First-principles data

At the GGA-PBEsol level, a (11-26)-oriented HfNi6Si4 surface [R-3m, rhombohedral] (spin-unpolarized) shows a work function Φ of 4.63 eV. At the r²SCAN+rVV10 level, a (211)-oriented Fe3Ni2N surface [P4_132, cubic] shows a work function Φ of 4.40 eV. According to GGA-PBEsol, a (112)-oriented HfVGe surface [P4/nmm, tetragonal] has a work function Φ of 4.01 eV. At the r²SCAN level, the (0001) surface of Zr5InPb3 [P63/mcm] shows a work function Φ of 3.63 eV. At the r²SCAN+rVV10 level, a (101)-oriented GdRhTe surface [Pnma, orthorhombic] shows a work function Φ of 4.11 eV. At the r²SCAN+rVV10 level, the (110) surface of Sc3IrO [Cmcm] shows a work function Φ of 3.43 eV. At the r²SCAN level, a (104)-oriented Mn3Al5 surface [P4/mmm, tetragonal] shows a work function Φ of 4.45 eV. At the r²SCAN level, a (21-30)-oriented TmFe3Si2 surface [P6/mmm, hexagonal] shows a work function Φ of 3.70 eV. At the r²SCAN level, the (10-10) surface plane of aurihydrargyrumite (Au6Hg5) shows a work function Φ of 4.60 eV. According to r²SCAN, a (112)-oriented ThCu2Si2 surface [I4/mmm, tetragonal] has a work function Φ of 4.32 eV. At the r²SCAN level, a (0001)-oriented Ba2Ca2Al15 surface [R-3m, rhombohedral] (same facet, different termination) shows a work function Φ of 3.03 eV. According to r²SCAN, a (001)-oriented ScMoSi surface [Pnma, orthorhombic] has a work function Φ of 3.69 eV. According to GGA-PBEsol, the (105) surface plane of ThSi2 (thorium disilicide) [I4_1/amd, tetragonal] has a work function Φ of 3.70 eV. At the r²SCAN level, a (010)-oriented Ta6W3Re surface [P2_1/m, monoclinic] shows a work function Φ of 4.81 eV. When Li (Im-3m) is measured, the work function is 2.9 eV. At the r²SCAN level, the (331) surface of Li [Fm-3m] shows a work function Φ of 3.01 eV. At the LDA level, a (100)-oriented Ta2S surface [Pbcm, orthorhombic] shows a work function Φ of 4.53 eV. According to r²SCAN, a (1-33)-oriented Ti4Ta2Nb5 surface [P-1, triclinic] has a work function Φ of 3.51 eV. According to r²SCAN, a (10-11)-oriented Mg5Pd2 surface [P6_3/mmc, hexagonal] has a work function Φ of 3.60 eV. According to GGA-PBEsol, the (01-13) surface plane of V2C (divanadium carbide) [P-3m1, trigonal] has a work function Φ of 4.07 eV. According to r²SCAN, the (110) surface of Zr3Sb [I-4] has a work function Φ of 3.40 eV. According to r²SCAN, a (112)-oriented Zr5Hg3 surface [I4/mcm, tetragonal] has a work function Φ of 3.69 eV. According to r²SCAN+rVV10, a (201)-oriented ullmannite-type NiSbSe surface (spin-unpolarized) has a work function Φ of 4.77 eV. At the GGA-PBEsol level, a (102)-oriented Ca3IrZn2 surface [Pnma, orthorhombic] shows a work function Φ of 2.89 eV. At the GGA-PBEsol level, a (101)-oriented Hf2Al surface [I4/mcm, tetragonal] shows a work function Φ of 3.85 eV.